Computed values

With HSE06, we obtain for LaCoGa6 (P4/mmm) an average volume per atom of 18 Å³ per atom.

With PBEsol, we obtain for Ni3PdSn3 (Cm) an average volume per atom of 16 Å³ per atom.

With HSE06, we obtain for Mn2Pd3Ge (P-3m1) (P = 6 GPa) an average volume per atom of 15 Å³ per atom.

Calculations on Zr3TiSe8 (Cmmm) (uniaxial strain ε = +1.5% along [010]) with PBEsol yield an average volume per atom of 25 Å³ per atom.

Calculations on C4H5N2O3P (P21/c) (at 2 GPa) with PET-MAD-S 1.6+D3(BJ) (machine-learned potential) yield an average volume per atom of 9 Å³ per atom. Experiment gives C4H5N2O3P (P21/c) at ambient pressure a volume of 10.90 Å³/atom (293 K, diffraction).

With r2SCAN, we obtain for Ba2Pb4HfO8 (I4/mmm) an average volume per atom of 19 Å³ per atom.

With PBEsol, we obtain for Fe3Al4 (I4/mmm) an average volume per atom of 12 Å³ per atom.

Calculations on VWMoPd (P4mm) (ordering with P4mm symmetry, 43% of pairs unlike) with PBEsol yield an average volume per atom of 15 Å³ per atom.

With LDA, we obtain for NiS2 (P-3m1) (remark: doubtful: it relaxed to a cell whose proportions differ from the given one's by over 8%) an average volume per atom of 14 Å³ per atom. Experimentally, NiS2 (Pa-3) has a volume of 15.24 Å³/atom (135 K, diffraction).

Calculations on ZrHf2S (Cmcm) with PET-OMat-S (machine-learned potential) yield an average volume per atom of 19 Å³ per atom.

Calculations on KHgS (C2/m) with r2SCAN yield an average volume per atom of 28 Å³ per atom.

With HISS, we obtain for L12 UIr3 an average volume per atom of 16 Å³ per atom. Measurements on UIr3 (Pm-3m) find a volume of 16.45 Å³/atom (diffraction).

With r2SCAN, we obtain for Nb7Ni (R-3m) an average volume per atom of 17 Å³ per atom.

With r2SCAN+D3(BJ), we obtain for C5FeO5 (C2/c) (+2% (001) biaxial strain) an average volume per atom of 15 Å³ per atom. When unstrained C5FeO5 (C2/c) is measured, the volume is 16.01 Å³/atom (diffraction).

With AM05, we obtain for sodium bismuth titanate (C2/m) an average volume per atom of 15 Å³ per atom.

Calculations on Ca2NbN3 (C2/c) with SevenNet-l3i5+D3(BJ) (machine-learned potential) yield an average volume per atom of 15 Å³ per atom.

Calculations on In2Ga3P4Sb (Cm) (uniaxial strain ε = -1.2% along [010]) with PBEsol yield an average volume per atom of 23 Å³ per atom.

With PET-OMat-S+D3(BJ) (machine-learned potential), we obtain for HfZr2PtSe8 (P2/m) an average volume per atom of 23 Å³ per atom.

With rVV10, we obtain for C4H3BrN2 (P21/c) (P = 1 GPa) an average volume per atom of 11 Å³ per atom. Measurements on C4H3BrN2 (P21/c) at ambient pressure find a volume of 12.61 Å³/atom (193 K, diffraction).

Calculations on LaGaWO6 (P312) with PBEsol yield an average volume per atom of 13 Å³ per atom.

With PBEsol, we obtain for Rh5GaAs (P4/mmm) an average volume per atom of 15 Å³ per atom.

With LDA, we obtain for NaSrSb (P63/mmc) (uniaxial strain ε = +0.5% along [1-100]) an average volume per atom of 30 Å³ per atom.

Calculations on VOBr3 (Aem2) with rev-vdW-DF2 yield an average volume per atom of 31 Å³ per atom.

With PET-OMAD-S (machine-learned potential), we obtain for HfRuRhIn (P-43m) (+3% (111) biaxial strain) an average volume per atom of 17 Å³ per atom.

Calculations on Sc3In3HfSe8 (R-3m) with PBEsol yield an average volume per atom of 25 Å³ per atom.

With PET-OMat-S (machine-learned potential), we obtain for Na3NbSe2Te2 (Fmm2) an average volume per atom of 30 Å³ per atom.

Calculations on PtNi7 (P-6m2) (-2.4% (0001) biaxial strain) with SevenNet-l3i5 (machine-learned potential) yield an average volume per atom of 11 Å³ per atom.

Calculations on Bi5SeS4 (Immm) with PBEsol yield an average volume per atom of 25 Å³ per atom.

With PET-MAD-S 1.6 (machine-learned potential), we obtain for Pd2Pt6Si (Immm) (uniaxial strain ε = -1% along [010]) an average volume per atom of 15 Å³ per atom.

With PBEsol, we obtain for Sc5In4Ge (P4/mmm) an average volume per atom of 21 Å³ per atom.

With SG4, we obtain for Ta2Ag (Fmmm) an average volume per atom of 17 Å³ per atom.

Calculations on Ca2HfBiO6 (R3) with PBEsol yield an average volume per atom of 14 Å³ per atom.